{"formula": "alpha-SnO", "sg": "#129", "case": "isolated sheet, 4 layers thick", "experimental value": "SnO (P4/nmm): ionisation energy 4.65 eV (film, p-type, measured in air, photoelectron spectroscopy in air)", "xc": "r2SCAN+D3(BJ)", "VBM depth below vacuum [eV]": 4.26}
{"formula": "BAlAsSb (11-20)", "sg": "#160", "case": "film thickness 3.9 Å", "xc": "PBE+rVV10L", "VBM depth below vacuum [eV]": 5.30}
{"formula": "ordered GaSe0.5S0.5", "sg": "#164", "case": "isolated sheet, 1L", "xc": "LDA", "remark": "doubtful", "VBM depth below vacuum [eV]": 6.15}
{"formula": "WSSe", "sg": "#164", "case": "isolated sheet, 3 layers thick", "xc": "r2SCAN", "remark": "doubtful", "VBM depth below vacuum [eV]": 5.42}
{"formula": "layered α-LiAlO2 (11-20)", "case": "film thickness 8.4 Å", "xc": "PBE0@PBE", "VBM depth below vacuum [eV]": 7.55}
{"formula": "MgCd2S2Se", "sg": "P3m1", "case": "(11-20) surface, 8.4 Å film", "xc": "HSE06@PBE", "VBM depth below vacuum [eV]": 6.78}
{"formula": "wurtzite BeO (10-10)", "sg": "#186", "case": "film thickness 18.7 Å", "xc": "PW91", "VBM depth below vacuum [eV]": 7.14}
{"formula": "yellow-phase CsPbI3 (010)", "case": "film thickness 4.8 Å", "experimental value": "CsPbI3 (orthorhombic perovskite, Pnma): ionisation energy 6.25 eV (film, UPS with fitted band onset)", "xc": "PBEsol", "VBM depth below vacuum [eV]": 6.01}
{"formula": "InCu3O2 (0001)", "sg": "#166", "case": "film thickness 9.8 Å", "xc": "RPBE", "VBM depth below vacuum [eV]": 4.30}
{"formula": "ordered Hf0.5Ti0.5O2 (100)", "sg": "#4", "case": "film thickness 4.9 Å", "xc": "PBEsol", "VBM depth below vacuum [eV]": 7.37}
{"formula": "Ca3SSe2 (11-20)", "sg": "#187", "case": "film thickness 4.1 Å", "xc": "revPBE+D3(BJ)", "VBM depth below vacuum [eV]": 5.25}
{"formula": "GaAlO3", "sg": "R-3", "case": "(0001) surface, 13.3 Å film", "xc": "PBE", "VBM depth below vacuum [eV]": 6.62}
{"formula": "NaInO2 (10-10)", "sg": "#166", "case": "film thickness 5.7 Å", "xc": "PBE", "VBM depth below vacuum [eV]": 5.74}
{"formula": "SbAsN2", "case": "sheet", "xc": "HSE06", "VBM depth below vacuum [eV]": 5.49}
{"formula": "B2NP (11-20)", "sg": "#160", "case": "film thickness 7.3 Å", "xc": "PBE", "VBM depth below vacuum [eV]": 5.05}
{"formula": "Pb2SnSSe2 (11-20)", "sg": "#156", "case": "film thickness 8.6 Å", "xc": "PW91", "VBM depth below vacuum [eV]": 4.54}
{"formula": "ordered Hg0.5Zn0.5Se (10-10)", "sg": "#186", "case": "film thickness 7.3 Å", "xc": "PBE", "VBM depth below vacuum [eV]": 5.43}
{"formula": "NaN3", "sg": "C2/m", "case": "(100) surface, 17.7 Å film", "xc": "r2SCAN+D3(BJ)", "VBM depth below vacuum [eV]": 5.74}
{"formula": "alumotantite (AlTaO4)", "case": "(010) slab, film thickness 5.6 Å", "xc": "HSE06@PBE", "VBM depth below vacuum [eV]": 8.79}
{"formula": "ZnHgSeTe (11-20)", "sg": "#160", "case": "film thickness 4.3 Å", "xc": "HSE06", "VBM depth below vacuum [eV]": 5.96}
{"formula": "monoclinic Ga2O3 (100)", "case": "film thickness 6.1 Å", "xc": "PBE0@PBE", "VBM depth below vacuum [eV]": 8.80}
{"formula": "Hf2TiSe6", "sg": "#148", "case": "isolated sheet, 1L", "xc": "optB86b-vdW", "VBM depth below vacuum [eV]": 5.40}
{"formula": "rock-salt KCl", "sg": "Fm-3m", "case": "(001) surface, 15.6 Å film", "experimental value": "KCl (Fm-3m): ionisation energy 8.72 eV (photoelectric threshold)", "xc": "PBE+D3(BJ)", "VBM depth below vacuum [eV]": 6.22}
{"formula": "InGaAlAs3 (11-20)", "sg": "#156", "case": "film thickness 6.2 Å", "xc": "LDA", "VBM depth below vacuum [eV]": 5.31}